Cd2Zn4SeTe5 [P3m1, no. 156] by PET-OMat-S (machine-learned potential) => cell volume per atom 30.7 Å³ per atom
BZO [I4/mcm, no. 140] by GGA-PBEsol => me* 0.52 mₑ
α-lead(IV) oxide [Pbcn, no. 60], under uniaxial strain of -0.8% in the [001] direction by GGA-PBEsol => cell volume per atom 13.7 Å³ per atom [observed: unstrained PbO2 (Pbcn): volume 13.49 Å³/atom (diffraction)]
Sr6FeCoC8 [P-1], on the lattice of Ba6FeCoC8 by GGA-PBEsol => nearest-neighbor distance averaged over all atoms 1.943 Å, first-shell ⟨d⟩ at the Sr site 3.168 Å
SeBr3 [Cm, no. 8], pressurized to 2 GPa by MGGAC => calculated bandgap energy 1.87 eV
ordered Mo2.5W0.5Ru2 [P4/mmm, no. 123] by r2SCAN+SOC => E_form 0.25 eV/atom
BaCaPt [P4/nmm, no. 129] by BLYP => cell volume per atom 32.7 Å³ per atom
ScAsO4 [P21/c] by SevenNet-l3i5 (machine-learned potential) => E_form -2.14 eV/atom
Fe3Sn [P6_3/mmc, no. 194], -0.5% (10-10) biaxial strain by r²SCAN => net magnetic moment μ 1.98 μB/atom [observed: Fe3Sn (P63/mmc): net moment 1.7 μB/atom (at 2 K, by SQUID magnetometry, on a single crystal)]
Ni2Pt2Al5Si3 [Fmm2] by r²SCAN => cell volume per atom 15.2 Å³ per atom
Ag3AsSe3 [R3c, no. 161], +0.75% (0001) biaxial strain by GGA-PBEsol => cell volume per atom 22.3 Å³ per atom [observed: unstrained Ag3AsSe3 (R3c): volume 23.06 Å³/atom (diffraction)]
In2AlAs3 [Imm2] by AM05 => frequency of the lowest Γ-point optical mode (negative values denote imaginary frequencies) 55.56 cm⁻¹